Calculated properties

PBEsol gives In2 Mg1 (I4/mmm, no. 139) (uniaxially strained by +1.5% along [110]) a density of states within about 0.2 eV of the Fermi level of 0.445 states/eV per atom, a mean Fermi velocity of 11.02 10⁵ m/s, an energy relative to the unstrained cell of -0.224 meV/atom and a uniaxial stress, positive in tension of 0.160 GPa.

HSE06 gives N3 O1 Ta1 Y2 (Immm, no. 71) (same cell size and shape as La₂TaN₃O) a calculated band gap of 1.5 eV.

PBEsol predicts that Ir2Pt2Ni3Al7 (P4/mmm) (remark: without LO-TO splitting) has a highest zone-center phonon of 413 cm-1.

B1WC predicts that Hf1 Pt1 S8 Sn2 (P3m1, no. 156) has an onset of strong absorption (10 per μm) of 2.563 eV, a reflectance at 589 nm of 27.95 %, a refractive index at 589 nm of 3.243, an extinction coefficient at 589 nm of 0.000, a refractive index at 193 nm of 2.817 and an extinction coefficient at 193 nm of 1.754.

EAM (force field) predicts that FeNi2 (P-3m1) has an elastic constant C44 of 55.33 GPa, a Poisson's ratio (Hill average) of 0.320, a longitudinal speed of sound in a polycrystal of 5.264 km/s, a transverse speed of sound in a polycrystal of 2.710 km/s and an elastic Debye temperature of 405.0 K.

M08-SO predicts that SrCuSF (P4/nmm) (-2.4% uniaxial strain along [001]) has a calculated band gap of 5.4 eV. When unstrained SrCuSF (P4/nmm) is measured, the band gap is 3.1 eV.

HSE06 predicts that In1 Pb1 Te2 (P4/mmm, no. 123) (same cell size and shape as InGeTe₂) has a density of states within about 0.2 eV of the Fermi level of 0.308 states/eV per atom and a mean Fermi velocity of 7.540 10⁵ m/s.

GAM predicts that Co3 Fe4 (I4/mmm, no. 139) (remark: doubtful: it includes the strain energy of another functional's geometry) has a formation energy of -0.1 eV/atom.

MACE-MPA-0 (machine-learned potential) gives Ca2 O6 Sn1 Ta1 (R3, no. 146) a formation energy of -2.7 eV/atom.

GFN1-xTB (tight binding) gives Al1 B5 N6 (P3m1, no. 156) (under biaxial strain of -2.4% in the (101̄0) plane) an energy relative to the unstrained cell of 19.52 meV/atom and a mean in-plane stress, positive in tension of -20.16 GPa.

rigid-ion Morse (force field) gives ZnSiO3 (Cmcm) (remark: without LO-TO splitting) a highest zone-center phonon of 939 cm-1.

PET-OMat-S (machine-learned potential) gives ordered Ba₀.₅Sr₀.₅Mg₂.₅Cd₂.₅ (Pmmm, no. 47) a lowest optical phonon at the zone centre (negative if imaginary) of 30.58 cm⁻¹.